At the PBEsol level, V substituting for Cd in Cd2HgTe3 (space group C2) (12.5% V) shows a lattice constant a of 7.711 Å, a lattice parameter b of 4.414 Å, a cell length c of 10.42 Å, an average distance from the dopant site to its 4 nearest neighbors of 2.793 Å and a volumetric strain based on volume per atom of -2.643 %.

According to r²SCAN+D3(BJ), the Cl_Se defect in cinnabar-type HgSe (space group P3221) (sublattice concentration 1/12) has a lattice constant a of 4.302 Å, a cell length c of 9.886 Å, an average distance from the dopant site to its 2 nearest neighbors of 2.691 Å and a volumetric strain based on volume per atom of -0.560 %.

According to r2SCAN, Te substituting for S in Li2PbSnS2Se2 (space group C2) (1 in 8) has a lattice constant a of 11.01 Å, a lattice parameter b of 6.815 Å, a cell length c of 6.788 Å, an average distance from the dopant site to its 3 nearest neighbors of 2.732 Å and a volumetric strain based on volume per atom of 3.837 %.

According to r2SCAN, Li substituting for Ag in delafossite AgInO2 (space group R-3m) (1 in 7) has a lattice constant a of 3.288 Å, a cell length c of 18.72 Å, an average distance from the dopant site to its 2 nearest neighbors of 1.899 Å and a volumetric strain based on volume per atom of -0.976 %.

According to r2SCAN, Zn2Hg5Se7 (space group P1) has a lattice constant a of 6.060 Å, a lattice parameter b of 7.363 Å and a cell length c of 9.525 Å.

According to PBEsol, Fe2Co3 (space group R-3m) has a lattice constant a of 3.938 Å, a cell length c of 12.10 Å, a density of 8.847 g/cm3, a mean NN distance of 2.395 Å and a shortest interatomic distance d_min of 2.389 Å.

At the PBEsol level, the Ti_Y defect in Ru2YLaSi2 (space group P4mm) (sublattice concentration 1/4) shows a lattice constant a of 4.159 Å, a cell length c of 6.787 Å, an average distance from the dopant site to its 10 nearest neighbors of 2.908 Å and a volumetric strain based on volume per atom of -1.195 %.

According to r2SCAN, BiHf2 (space group I4/mmm) has a lattice constant a of 4.305 Å, a cell length c of 15.19 Å, a density of 13.35 g/cm3, a mean NN distance of 3.004 Å and an average distance from Hf to its 4 nearest neighbors of 3.038 Å.

At the r2SCAN level, Au3Y (space group Pmmn) shows a lattice constant a of 5.014 Å, a lattice parameter b of 6.188 Å and a cell length c of 5.114 Å.

At the HSE06 level, O substituting for F in rutile MgF2 (space group P42/mnm) (12.5% O) shows a lattice constant a of 4.677 Å, a cell length c of 3.063 Å, an average distance from the dopant site to its 3 nearest neighbors of 2.049 Å and a volumetric strain based on volume per atom of 1.800 %.

At the PBEsol level, a (100)-cut slab of ZnEuSbF (~8 Å thick) shows a lattice constant a of 4.233 Å, a lattice parameter b of 9.077 Å, a mean NN distance of 2.504 Å and a thickness between the outermost atoms of 6.873 Å.

At the HSE06 level, ordered In0.6Al0.4Sb (space group R3m) shows a lattice constant a of 4.521 Å, a cell length c of 55.38 Å, a density of 5.118 g/cm3, a mean NN distance of 2.732 Å and a shortest interatomic distance d_min of 2.666 Å.

In the lab, UPb3 (Pm-3m) shows a = 4.783 Å (diffraction). At the PBEsol level, AuCu3-type UPb3 (space group Pm-3m) (remark: not the ground state) shows a lattice constant a of 4.737 Å.

At the r2SCAN level, the Hf_Ca defect (next to 3 Ga, 7 In and 3 Pt) in GaIn3Pt2Ca2 (space group Cm) (sublattice concentration 1/8) shows a lattice constant a of 10.39 Å, a lattice parameter b of 4.385 Å, a cell length c of 7.511 Å, an average distance from the dopant site to its 13 nearest neighbors of 3.221 Å and a volumetric strain based on volume per atom of -1.750 %.

According to r2SCAN, RuNb3Ta2 (space group Cmmm) has a lattice constant a of 4.575 Å, a lattice parameter b of 13.71 Å, a cell length c of 6.570 Å, a density of 11.95 g/cm3, a mean NN distance of 2.781 Å and a shortest interatomic distance d_min of 2.754 Å.

At the r2SCAN level, In5PdY3 (space group P31m) shows a lattice constant a of 7.449 Å and a cell length c of 4.498 Å.

At the r2SCAN level, the Nb_Ta defect (site 2 of 3) in Ta3Li2N5 (space group C2/m) (dopant: Nb, 5.56%) shows a lattice constant a of 9.840 Å, a lattice parameter b of 4.198 Å, a cell length c of 9.633 Å, an average distance from the dopant site to its 6 nearest neighbors of 2.200 Å and a volumetric strain based on volume per atom of 0.291 %.

At the r2SCAN level, the Ru_Ti defect in AlB2-type TiB2 (space group P6/mmm) (sublattice concentration 1/8) shows a lattice constant a of 3.028 Å, a cell length c of 3.208 Å, an average distance from the dopant site to its 12 nearest neighbors of 2.388 Å and a volumetric strain based on volume per atom of -0.235 %.

According to PBEsol, the Ir_Ni defect (site 1 of 2) in Ni4SrO8 (space group R-3m) (sublattice concentration 1/8) has a lattice constant a of 5.735 Å, a cell length c of 17.51 Å, an average distance from the dopant site to its 6 nearest neighbors of 1.984 Å and a volumetric strain based on volume per atom of 2.600 %.

At the HSE06 level, the Sn_P defect (4-fold site) in AuKRbP (space group Amm2) (sublattice concentration 1/8) shows a lattice constant a of 6.741 Å, a lattice parameter b of 10.22 Å, a cell length c of 7.386 Å, an average distance from the dopant site to its 2 nearest neighbors of 2.667 Å and a volumetric strain based on volume per atom of 4.781 %.

At the r2SCAN level, Al2MnTi (space group P4/mmm) shows a lattice constant a of 2.797 Å and a cell length c of 7.653 Å.

According to r2SCAN, the K_Ag defect in BiAgCs2Cl6 double perovskite (space group Fm-3m) (sublattice concentration 1/4) has a lattice constant a of 10.90 Å, an average distance from the dopant site to its 6 nearest neighbors of 2.911 Å and a volumetric strain based on volume per atom of 2.555 %.

At the r2SCAN level, Sc8P3Te3S (space group R-3m) shows a lattice constant a of 7.683 Å and a cell length c of 19.74 Å.

According to r2SCAN, the Ce_La defect in Cu3La2Ca (space group P4/mmm) (sublattice concentration 1/8) has a lattice constant a of 3.568 Å, a cell length c of 10.97 Å, an average distance from the dopant site to its 8 nearest neighbors of 2.939 Å and a volumetric strain based on volume per atom of -1.371 %.

At the r2SCAN level, the Ag_Pd defect (site 2 of 3) in Pd4ScLa2Sb3 (space group P-4m2) (dopant: Ag, 6.25%) shows a lattice constant a of 4.468 Å, a cell length c of 11.43 Å, an average distance from the dopant site to its 4 nearest neighbors of 2.765 Å and a volumetric strain based on volume per atom of 0.431 %.

According to r2SCAN, the Li_Mg defect in ZnRhMg (space group I4mm) (sublattice concentration 1/9) has a lattice constant a of 3.140 Å, a cell length c of 8.958 Å, an average distance from the dopant site to its 14 nearest neighbors of 2.865 Å and a volumetric strain based on volume per atom of -1.194 %.

Measurements on ZnGdCsTe3 (Cmcm) find a = 4.416, b = 16.715, c = 11.699 Å (153 K, X-ray diffraction, on the paper's own axes). At the PBEsol level, ZnGdCsTe3 (space group Cmcm) shows a lattice constant a of 4.377 Å, a lattice parameter b of 16.76 Å and a cell length c of 11.58 Å.

According to HSE06, the Cd_Mg defect in orthorhombic MgGeN2 (space group Pna21) (dopant: Cd, 12.5%) has a lattice constant a of 5.508 Å, a lattice parameter b of 6.633 Å, a cell length c of 5.198 Å, an average distance from the dopant site to its 4 nearest neighbors of 2.220 Å and a volumetric strain based on volume per atom of 1.477 %.

At the r2SCAN level, Hf substituting for Zr in ZrGaAl2 (space group P4/mmm) (1 in 8) shows a lattice constant a of 4.065 Å, a cell length c of 4.088 Å, an average distance from the dopant site to its 12 nearest neighbors of 2.867 Å and a volumetric strain based on volume per atom of -0.264 %.

According to r²SCAN+D3(BJ), Bi2OSF2 (space group Pmc21) has a lattice constant a of 3.777 Å, a lattice parameter b of 7.640 Å and a cell length c of 7.133 Å.

According to PBEsol, the Fe_Mn defect (next to 6 Te and 1 Ti) in CrTiMn2Te6 (space group R3) (sublattice concentration 1/8) has a lattice constant a of 6.743 Å, a cell length c of 17.57 Å, an average distance from the dopant site to its 7 nearest neighbors of 2.672 Å and a volumetric strain based on volume per atom of -0.673 %.

At the r2SCAN level, the Ta_Ti defect (3-fold site) in Ti8SiC3 (space group R-3m) (sublattice concentration 1/16) shows a lattice constant a of 6.182 Å, a cell length c of 16.03 Å, an average distance from the dopant site to its 3 nearest neighbors of 2.179 Å and a volumetric strain based on volume per atom of -0.547 %.